Calculations on Ga₂AlCu₂Sc (Cccm, no. 66) with LDA (VWN) yield a density of states within about 0.4 eV of the Fermi level of 0.313 states/eV per atom. Calculations on As_S (next to 3 Cd and 3 Pb) in CdPb₃S₂Se₂ (R3m, no. 160) (1 of 8 replaced) with revTPSS (remark: doubtful: the moment doesn't fit the electron count, so bands are partly filled on this k-mesh) yield a net spin moment of the cell of 0.852 μB and a largest spin moment on one atom of 0.140 μB. With PBEsol, we obtain for the (10-10) surface of Ta6Nb (R-3) (10.6 Å film) a density of states within about 0.2 eV of the Fermi level of 1.260 states/eV per atom. Calculations on Sc8Co6GaGe (I4/mmm) with r2SCAN yield a magnetic moment of 0.16 μB per atom. Calculations on the (100) surface of Ti2TaRu3 (Cmmm) (8.7 Å film) with r2SCAN yield a density of states within about 0.2 eV of the Fermi level of 0.676 states/eV per atom. Calculations on the Zn₅Cu₄Pd (110) surface (P4/mmm, no. 123) (4.2 Å thick layer) with r2SCAN (remark: doubtful: the cells may differ in a second way, such as a distortion that only some of them made, so their differences needn't come from the stated change) yield a surface energy of 1.28 J/m². With PBEsol, we obtain for VCr (Imma) a volume of 12.0 Å³ per atom. With mBEEF, we obtain for the (100) surface of alpha-TeO2 (P41212) (7.3 Å film) a calculated smallest direct gap of 3.455 eV. Experiment gives bulk TeO2 (alpha-TeO2 (paratellurite), P41212) a smallest direct gap of 3.79 eV (powder, diffuse reflectance spectroscopy). Calculations on Ca3Tl4Al2 (C2/m) with PBEsol yield a reflectance at 589 nm of 63.96 %, a refractive index at 589 nm of 2.895, an extinction coefficient at 589 nm of 4.118, a refractive index at 193 nm of 0.449 and an extinction coefficient at 193 nm of 1.741. With MACE-MPA-0 (machine-learned potential), we obtain for Sc2TiRu3Si3 (Amm2) a lowest optical phonon at the zone centre (negative if imaginary) of 120.4 cm⁻¹. With LDA, we obtain for Sn_Ga in Ga₂ZrSc₂ (P4/mbm, no. 127) (1 of 12 replaced) a density of states within about 0.4 eV of the Fermi level of 1.142 states/eV per atom. With r2SCAN, we obtain for the Al₈In (100) surface (I4/mmm, no. 139) (4.4 Å thick layer) a calculated band gap of 0.00 eV. Calculations on MnFe9CoPt (P4mm) with PBEsol yield a density of states within about 0.4 eV of the Fermi level of 1.016 states/eV per atom, a spin polarisation near the Fermi level of 4.78 % and a largest spin moment on one atom of 2.678 μB. With r2SCAN, we obtain for the Zn₂Pt₂Ti (001) surface (C2/m, no. 12) (4.4 Å thick layer) a mean distance to the nearest neighbour of 2.642 Å, a distance between the film's outermost nuclei of 3.406 Å and a shortest distance between two atoms of 2.627 Å. Calculations on the AlZn₃La (100) surface (I4mm, no. 107) (6.5 Å thick layer) with SevenNet-l3i5 (machine-learned potential) yield a surface energy of 0.87 J/m². Calculations on V_Co× (next to 6 Al, 6 Co and 2 Ge) in Al₃Co₄Ge (Pmmm, no. 47) (supercell size: 32 atoms, reference: pure elements) with SevenNet-l3i5 (machine-learned potential) yield a formation energy of 0.71 eV. Calculations on a (110) thin film of AgAuMg₂ (film thickness ~9 Å) with TM yield a density of states within about 0.2 eV of the Fermi level of 0.354 states/eV per atom. With PBEsol, we obtain for the In₂Rh (111) surface (Fm3̄m, no. 225) (10.9 Å thick layer) a work function of 4.13 eV. With r2SCAN, we obtain for ordered Si₀.₅Sn₀.₅ (Pmna, no. 53) a density of states within about 0.4 eV of the Fermi level of 0.099 states/eV per atom. Calculations on Zn₃TeSe₂ (I2₁2₁2₁, no. 24) with PBEsol yield a formation energy of -0.42 eV per atom. Calculations on the Sn₂Ir₃Ti₂ (112̄0) surface (R3m, no. 160) (6.6 Å thick layer) with PBEsol yield a surface energy of 1.60 J/m². Calculations on a neutral S vacancy in a sheet of Hf2TiS6 (36-atom cell, from the pure elements) with PBEsol (remark: doubtful) yield a formation energy of 2.45 eV. Calculations on the NiPdCoFe (110) surface (P4mm, no. 99) (3.6 Å thick layer) with r2SCAN (remark: doubtful: it includes the strain energy of another functional's geometry) yield a surface energy of 2.02 J/m². With r2SCAN, we obtain for V_Ca× (site 3 of 5) in Ca₁₁Sr (P4/mmm, no. 123) (24-atom supercell, Sr-rich conditions) a formation energy of 1.34 eV.